Computed values

Task: estimate the HSE06@PBE result for a two-dimensional structure of Ge2Sb2Se5 (#164) (layer count 2).
Answer: calculated Eg^dir 0.547 eV

Task: estimate the HSE06 result for the (10-10) surface of Ca2Pd (P-62m) (6.8 Å film) (remark: doubtful: the gap is so narrow that the bands may be crossed or inverted).
Answer: calculated Eg^dir 0.144 eV

Task: estimate the PBEsol result for the (100) facet of Tl2HgSnTe4 (#121) (12.6 Å thick film).
Answer: calculated Eg^dir 0.643 eV

Q: What does HSE12s give for the (001) facet of alpha-BaCu2Se2 (16.0 Å thick film)?
A: The calculated Eg^dir is 1.711 eV.
Measurements on BaCu2Se2 (Pnma) find an optical gap of 1.8 eV (roughly, at room temperature, by optical transmission and diffuse reflectance, on a polycrystal).

Q: What does N12 give for ZrS2 (R-3m)?
A: The calculated Eg^dir is 1.730 eV.

Task: estimate the vdW-DF2 result for the (11-20) surface of YSeF (P63/mmc) (7.9 Å film).
Answer: calculated Eg^dir 2.190 eV

Q: What does r2SCAN give for the (11-20) facet of Na2Li2CaBi2 (#166) (9.9 Å thick film)?
A: The calculated Eg^dir is 0.944 eV.

Q: What does HSEsol give for the (010) facet of Ge3SSeTe (#8) (5.9 Å thick film)?
A: The calculated Eg^dir is 1.115 eV.